Within DFT-HSE06, a neutral Mg vacancy in tetragonal MgAgSn (space group I4/mmm) (30-site supercell) is found to have a near-Fermi-level density of states (DOS, window half-width ≈ 0.4 eV) of 0.320 states/eV per atom.
Within PET-OMat-S (machine-learned potential), triclinic SrMgHfZrSb4 (space group P-1) is found to have a volume of 28 Å^3/atom.
A neutral Ru vacancy (site 3 of 3) in tetragonal Sc4Ru3Pd (space group P4/mmm) (32-atom supercell, elemental reference states) was studied in r²SCAN+SOC, where its E_form equals 1.6 eV.
Ge substituting for Si in MgLaRhSi2 (space group I-4m2) (1 in 10) was studied in MACE-MPA-0 (machine-learned potential), where its substitution energy equals 0.0 eV.
Within DFT-HSE06, the (010) face of monoclinic SrBiO2Br (space group P21/m) (10.6 Å thin film) is found to have an average nearest-neighbor distance of 2.360 Å, a vertical distance between the film's topmost and bottommost nuclei of 8.508 Å and a smallest interatomic separation of 2.036 Å.
The (110) surface of ZnO (space group I4cm) (13.5 Å film) was studied in r²SCAN-L, where its calculated band gap E_g equals 1.4 eV. As measured, bulk ZnO (P63mc) has a band gap of 3.37 eV (powder, 10 K, photoluminescence).
Within DFT-r2SCAN, orthorhombic K3Ag5F8 (space group Amm2) is found to have a m_e* of 0.47 m_e.
Within DFT-PBEsol, the (10-11) surface of YLuO3 (space group R-3) (9.3 Å film) is found to have an electron affinity χ of 1.8 eV.
The (11-20) face of trigonal Mg2CdZnSe4 (space group P3m1) (6.3 Å thin film) was studied in DFT-PBEsol, where its electron affinity χ equals 3.6 eV.
Cu2Bi5O12 (space group C2/m) was studied in PBEsol+DMFT, where its maximum dynamically screened moment of a d shell in the paramagnetic state equals 0.528 μB and its largest unscreened (instantaneous) d-shell local moment equals 0.934 μB.
tetragonal Cs2SnCl4I2 (space group I4/mmm) was studied in rSCAN, where its m_e* equals 0.50 m_e.
Within DFT-r2SCAN, the (11-20) surface of HgZn4Se2Te3 (space group R3m) (4.2 Å film) is found to have a surface energy σ of 0.2 J m⁻².
A Li substitutional on Hg in tetragonal AgHg2InTe4 (space group I-42m) (site fraction 1/8) was studied in DFT-HSE06, where its calculated largest energy gap near the Fermi level equals 0.676 eV and its calculated energy of the lowest unoccupied state relative to the highest occupied state equals 0.000 eV.
The (110) face of monoclinic La3Ru2Cu4 (space group C2/m) (7.8 Å thin film) was studied in TASK, where its electron work function equals 2.5 eV.
Within HISS, the (001) surface of Y6NiBr10 (space group P-1) (8.3 Å film) is found to have an electron affinity χ of 3.0 eV.
The (110) face of cubic Cs2InCrI6 (space group Fm-3m) (8.3 Å thin film) was studied in DFT-PBEsol (remark: not the ground state), where its magnetization M equals 0.3 Bohr magnetons per atom.
The (001) face of tetragonal YRh4Ge2 (space group P42/mnm) (7.7 Å thin film) was studied in HISS, where its near-Fermi-level density of states (DOS, window half-width ≈ 0.2 eV) equals 0.584 states/eV per atom.
UCuPO (space group P4/nmm) was studied in DFT-PBEsol, where its lattice parameter a equals 3.700 Å and its length of lattice vector c equals 8.141 Å. When UCuPO (P4/nmm) is measured, a = 3.793 Å.
Ge3Sb2Se3Te3 (space group P1) was studied in rVV10, where its lattice parameter a equals 4.177 Å, its b equals 4.177 Å and its length of lattice vector c equals 21.14 Å.
The (110) face of B2 ScZn (9.3 Å thin film) was studied in DFT-r2SCAN, where its average nearest-neighbor distance equals 2.856 Å, its vertical distance between the film's topmost and bottommost nuclei equals 7.133 Å and its smallest interatomic separation equals 2.847 Å.
Within v2-sregTM, Ti2PdIn (space group P4/mmm) is found to have a near-Fermi-level density of states (DOS, window half-width ≈ 0.4 eV) of 1.175 states/eV per atom.
Within MS-PBEl, a Mn substitutional on Ta in monoclinic tantalum tetratelluride (TaTe4) (space group C2/c) (site fraction 1/6) (remark: doubtful: it includes the strain energy of another functional's geometry) is found to have a substitution energy of 1.0 eV.
Within optB88-vdW, a neutral La vacancy in tetragonal La2Ir3PdSi4 (space group P-4m2) (30-site supercell) is found to have a near-Fermi-level density of states (DOS, window half-width ≈ 0.4 eV) of 0.610 states/eV per atom.
Within DFT-r2SCAN, a Bi substitutional on S (site 7 of 8) in trigonal zinc sulfide (ZnS) (space group P3m1) (site fraction 1/24) (remark: doubtful: the moment doesn't fit the electron count, so bands are partly filled on this k-mesh) is found to have a calculated largest energy gap near the Fermi level of 1.331 eV and a calculated energy of the lowest unoccupied state relative to the highest occupied state of 0.000 eV. In the lab, undoped ZnS (phase not stated) shows a band gap of 3.6 eV (300 K).